According to SevenNet-l3i5 (machine-learned potential), ZrCrN2 in P-6 (remark: without LO-TO splitting) has a maximum zone-center phonon frequency (no LO-TO splitting) of 701 cm⁻¹.

At the r²SCAN level, AgCuPdSn in F-43m (on the lattice of AgCuNiSn) shows an electronic DOS in a window of about ±0.2 eV centered on the Fermi energy of 0.275 states/eV per atom and a Fermi velocity averaged over the Fermi surface of 11.98 10⁵ m/s.

At the MACE-MPA-0 (machine-learned potential) level, SiZrTa2O8 in P-4m2 shows a wavenumber of the lowest-lying optical phonon at the Brillouin zone centre (negative if imaginary) of -183.3 cm⁻¹.

Experiment gives SnS1.25Se0.75 (alloy, P-3m1) an optical gap of 1.71 eV (300 K, piezoreflectance). At the HSE06@PBE level, Sn4S5Se3 in Cm (Cm order with 54% unlike pairs) shows a calculated smallest valence-to-conduction band gap at the same k-point of 1.312 eV.

At the r2SCANh level, ZrTiSe4 in P2_1 shows a calculated smallest valence-to-conduction band gap at the same k-point of 1.130 eV.

At the LDA+U level, ZrTiS4 in P-3m1 (remark: doubtful: the gap is so narrow that the bands may be crossed or inverted) shows a calculated smallest valence-to-conduction band gap at the same k-point of 0.414 eV.

According to PBE+U, Y2Mn2N3Cl3 in P-6m2 (remark: doubtful) has a spin polarization near the Fermi level of 39.11 %.

Experimentally, InP (cubic, F-43m) has a bulk modulus of 71 GPa. According to GGA-PBEsol, wurtzite InP in P63mc has a K0 of 67 GPa.

According to GGA-PBEsol, SiGeN2O in P2_1 ((100) biaxial strain, ε = -1%) has a longest N–neighbour distance in the first coordination sphere of 1.834 Å and a strain component in the direction normal to (100) of 0.580 %.

At the GGA-PBE level, 51R-SiC ((0001) biaxial strain, ε = +1.5%) shows a strain component in the direction normal to (0001) of -0.276 %.

According to GGA-PBEsol, CoZrN2Cl in F222 (+3.6% biaxial strain in (001), no Poisson relaxation) has an average nearest-neighbor distance of 2.028 Å, a d_min(Co–first shell) of 1.804 Å and a longest Co–neighbour distance in the first coordination sphere of 1.805 Å.

At the GGA-PBE level, pyrochlore La2Ti2O7 in Fd-3m shows a direction-averaged hole mass mh (harmonic mean) of 0.653 m_e.

According to GGA-PBE, MgZnSSe in Pmm2 has a volume of 23.4 A^3/atom.

According to GGA-PBE, InGa2AlO6 in Cm has a cell parameter a of 12.72 Å, a b of 3.136 Å, a c of 5.954 Å, a crystallographic density Dx of 5.407 g cm⁻³, an average nearest-neighbor distance of 1.873 Å and a β (conventional cell) of 102.8 °.

According to HSE03, a nanosheet of Sb6STe8 (+1.6% in-plane biaxial strain) has a conduction band minimum below the vacuum level of 4.50 eV.

According to WC, Mn2FePd9 in P4/mmm (remark: doubtful) has an electronic DOS in a window of about ±0.4 eV centered on the Fermi energy of 0.806 states/eV per atom and a spin polarization near the Fermi level of -14.22 %.